DFT results

compound; symmetry; case; theory; remark; result; expt.
intermetallic Ni3Au2Zn3; P-4m2; uniaxial strain ∥ [001]: +1.5%, transverse dimensions constant; revTPSS; -; "DOS within ~0.2 eV of E_F 0.393 states/eV per atom; E_strained − E_unstrained -0.846 meV per atom; longitudinal stress in uniaxial tension (+) or compression (−) 3.337 GPa"; -
barium titanium oxide BaTi2O5; C2/m; 12 GPa; r2SCAN; -; calculated lowest direct band-gap energy E_dir 2.809 eV; -
ordered Hf0.75Ti0.25O2; Pmmm; 3 GPa; r2SCAN; -; volume 10.2 Å³/atom; -
Ba2PtCuAl4; Amm2; -; HSEsol; -; volume 23.5 Å³/atom; -
Kr; P63/mmc; +1% uniaxial strain along [1-100]; HSE06+D3; -; softest optical mode frequency at q = 0 (negative if unstable) 17.19 cm^-1; -
strontium bismuth sulfide SrBi2S4; Cmcm; -; MACE-MPA-0+D3(BJ) (machine-learned potential); -; bulk modulus K 61 GPa; -
Pd7Al; I4/mmm; -; PET-OMAD-S (machine-learned potential); -; bulk modulus K 187 GPa; -
Y2Ni3TlGe4; P-4m2; -; r2SCAN+rVV10; -; DOS within ~0.2 eV of E_F 0.324 states/eV per atom; -
Zr2Ti2Ag; Cmmm; -; r2SCAN; -; "unit-cell parameter a 4.335 Å; lattice parameter b 21.14 Å; c lattice constant 4.272 Å; ρ 6.549 g/cm³; mean NN distance 2.983 Å"; -
Ga2Te5; I4/m; +1.12% shear strain between [001] and [100]; rMGGAC; -; calculated lowest direct band-gap energy E_dir 2.074 eV; Ga2Te5 (I4/m): smallest direct gap 1.36 eV (film, optical absorption corrected for scattering)
FePt2Pd; Pmmm; -; MS-B86bl; -; E_form -0.22 eV/atom; -
intermetallic CrHf2Pd; Fm-3m; -; PBEsol; without LO-TO splitting; highest optical phonon frequency at Γ 200 cm^-1; -
intermetallic VFe; P4/mmm; -; r2SCAN; doubtful; volume 12.7 Å³/atom; VFe (Pm-3m): volume 12.32 Å³/atom (diffraction)
C5H5ClIAs; P2_1/m; 1 GPa; rVV10; doubtful; effective mass of electrons 1.55 mₑ; -
pyrite-type SiN2; -; -1.2% isotropic strain within the (001) plane; GFN1-xTB (tight binding); -; volume 7.5 Å³/atom; -
cobalt rhodium bismuth sulfide CoRh3Bi4S4; R3; -; LC-ωPBE; -; calculated electronic band gap 4.88 eV; -
scandium indium sulfide Sc4In3S; Cmmm; -; r2SCAN; -; "ρ 4.967 g/cm³; mean NN distance 2.727 Å; unit-cell parameter a 9.360 Å; lattice parameter b 11.44 Å; c lattice constant 3.474 Å; mean distance between the sulfur site and the 6 closest atoms 2.579 Å"; -
Al7P5As2; R3m; -; MACE-MPA-0 (machine-learned potential); -; softest optical mode frequency at q = 0 (negative if unstable) 49.22 cm^-1; -
calcium nickel arsenide CaNi2As2; P4/nmm; -; PBEsol+DMFT; -; "largest local d moment surviving at long times in the paramagnet 0.104 Bohr magnetons; largest unscreened (instantaneous) d-shell local moment 0.981 Bohr magnetons; quasiparticle mass enhancement factor m*/m_b 1.306"; -
Ti3ZrBi2P2; P-3m1; P3m1 order with 4% unlike pairs; r2SCAN-L; -; calculated electronic band gap 0.00 eV; -
copper scandium aluminum selenide Cu2ScAlSe4; Aem2; -; HSE06; -; calculated lowest direct band-gap energy E_dir 1.236 eV; -
Nb4W2Mo3; P-3m1; -; PBEsol; -; volume 16.3 Å³/atom; -
chromium vanadium niobium nitride Cr2VNb2N5; P1; ordered variant in P1; r2SCAN; doubtful; volume 9.8 Å³/atom; -
indium gallium aluminum arsenide In2Ga3AlAs6; C222; -; GW (G₀W₀@HSE06); -; calculated electronic band gap 1.31 eV; -
barium titanium niobium oxide Ba2TiNbO6; P4/mmm; -; r2SCAN; -; "ρ 6.382 g/cm³; mean NN distance 2.193 Å; unit-cell parameter a 5.726 Å; c lattice constant 4.058 Å; mean distance between the titanium site and the 6 closest atoms 2.027 Å"; -
NiAs-type TiTe; P6_3/mmc; -; optB88-vdW; -; volume 21.5 Å³/atom; volume 20.34 Å³/atom (diffraction)
intermetallic Ti4MnPd3; P4/mmm; -; MACE-MPA-0 (machine-learned potential); -; softest optical mode frequency at q = 0 (negative if unstable) 51.83 cm^-1; -
rhenium niobium tungsten selenide ReNb2WSe8; P-6m2; -; LDA; -; calculated electronic band gap 0.00 eV; -
YSc2ZnN; P4/mmm; -; PBEsol; -; "unit-cell parameter a 4.383 Å; c lattice constant 4.689 Å; ρ 4.760 g/cm³; mean NN distance 2.404 Å"; -
K4Pt2Te3Se; Cm; biaxially strained by +1.6% in the (100) plane, cell otherwise fixed; AM05; doubtful; effective mass of electrons 0.41 mₑ; -
B4N3P; Amm2; -; GFN1-xTB (tight binding); -; calculated electronic band gap 3.19 eV; -
chromium cobalt nickel nitride CrCo2NiN; P4/mmm; -; PBEsol; without LO-TO splitting; highest optical phonon frequency at Γ 684 cm^-1; -